First-principles data

PET-OMAD-S (machine-learned potential) predicts that InGa6AlN8 in Cm (uniaxial strain ∥ [100]: +3%, transverse dimensions constant) has a strain energy of 10.56 meV atom⁻¹ and a longitudinal stress in uniaxial tension (+) or compression (−) of 9.396 GPa.
vdW-DF gives WTi3S3Se5 in Pm (constrained to the WMo3S3Se5 lattice) a calculated band gap of 0.00 eV.
GGA-PBEsol predicts that Al6PAs2Sb3 in P3m1 (+0.75% biaxial strain parallel to (0001)) has a (0001) out-of-plane strain of -0.408 %.
revPBE gives Ag5In3Sb4 in Pmm2 a calculated band gap of 0.00 eV.
GGA-PBEsol gives CaPd2Ge2 in I4/mmm an electronic density of states near the Fermi level (within about 0.2 eV) of 0.522 states/eV per atom, a direction-averaged Drude plasma frequency of 5.375 eV, an intraband plasma frequency ω_p (E ∥ ab) of 5.222 eV, a c-axis Drude plasma frequency of 5.669 eV, a mean ρ_0 × λ over crystal directions of 10.87 10⁻¹⁶ Ω m² and a basal-plane ρλ of 10.53 10⁻¹⁶ Ω m².
MACE-MPA-0 (machine-learned potential) gives NbCrAlC in P6_3mc an elastic stiffness coefficient c44 of 113.4 GPa, a Poisson's ratio from the Hill-averaged bulk and shear moduli of 0.270, a longitudinal acoustic velocity (polycrystalline average) of 7.237 km/s, a polycrystalline shear wave velocity of 4.061 km/s and a Debye temperature from elastic constants of 572.3 K.
GGA-PBEsol gives MgZnO2 in P3m1 (+3% equibiaxial strain in (0001), other strain components zero) a static dielectric constant ε_0 of 8.7.
LDA gives aluminum tantalate in Cmmm (remark: without LO-TO splitting) an ω_max(Γ) of 859 1/cm.
LDA predicts that indium monotelluride in P6_3/mmc (remark: doubtful: the gap is so narrow that the bands may be crossed or inverted) has a calculated band gap of 0.12 eV. Measurements on InTe (P63/mmc) find a band gap of 2.1 eV (film, 1 layer, scanning tunnelling spectroscopy).
r²SCAN gives Sr2PbSnO6 in P4/mmm an a-axis lattice constant of 4.150 Å, a lattice parameter c of 8.316 Å, a theoretical density of 6.924 g/cm3 and an average nearest-neighbour interatomic distance of 2.219 Å.
GGA-PBE predicts that CuAuSn in I4/mmm has an electronic density of states near the Fermi level (within about 0.2 eV) of 0.310 states/eV per atom.
LDA gives Pb2SnTiS6 in Fm-3m (remark: doubtful: it includes the strain energy of another functional's geometry) a formation energy per atom of -0.47 eV/atom.
GFN1-xTB (tight binding) gives Ge3Si11 in Imm2 (uniaxial [100] strain of +1.5%) a CBM effective mass of 0.38 m0.
GGA-PBEsol predicts that a sheet of Ga2Se2Te has an electronic density of states near the Fermi level (within about 0.2 eV) of 0.296 states/eV per atom.
GGA-PBE gives a 2D form of Hf2TiS6 (-0.75% in-plane biaxial strain) a calculated band gap of 0.58 eV.
PET-OMAD-S (machine-learned potential) predicts that Hf2TiMoC4 in C2/m (uniaxial [010] strain of -0.5%) has a mean atomic volume of 11.0 Å3/atom.